simple cubic Ge by TPSS → calculated VBM–CBM gap 0.00 eV
SrRuO3 in I4/mcm by PBEsol → net magnetization 0.33 μ_B/atom [experiment: SrRuO3 (GdFeO3-type orthorhombic perovskite, Pnma): saturation moment per atom = 0.32 μB (approximate)]
SnSi<sub>2</sub>Ge<sub>3</sub> in I-4m2, no. 119, (001) in-plane biaxial strain of +2% by GFN1-xTB (tight binding) → energy difference ΔE with respect to the unstrained lattice 5.739 meV per atom, average in-plane stress (tensile positive) 1.835 GPa
Sr<sub>2</sub>BiTaO<sub>6</sub> in I4/m, no. 87 by PBE → direction-averaged hole mass m<sub>h</sub> (harmonic mean) 0.468 m₀
L10 NiCu in P4/mmm, -0.8% biaxial strain in the (001) plane by PET-OMat-S (machine-learned potential) → wavenumber of the lowest-lying optical phonon at the Brillouin zone centre (negative if imaginary) 195.7 cm^-1
Li<sub>2</sub>PbNSb in P4/mmm, no. 123 by PBE (remark: without LO-TO splitting) → highest phonon wavenumber at q = 0 (without LO–TO splitting) 347 cm^-1
hexagonal close-packed Ti by PBEsol → bulk modulus 120 GPa [experiment: bulk modulus = 106.4 GPa (polycrystal, 293 K, resonant ultrasound spectroscopy)]
Ta<sub>3</sub>Ru<sub>3</sub>Ge<sub>2</sub>Si in P-6, no. 174 by MACE-MPA-0 (machine-learned potential) → ΔH<sub>f</sub> -0.45 eV atom⁻¹